Benchmark for calcium sulfate hemihydrate (Ca2(SO4)2·H2O) (C2)

Volume
- measured: 11.73 Å³/atom (diffraction)
- calculated, r2SCAN: 11.68 Å³/atom

Density
- measured: 2.71 g/cm³ (bassanite, from X-ray cell)
- measured: 2.731 g/cm³ (bassanite, from X-ray cell)
- calculated, r2SCAN: 2.75 g/cm³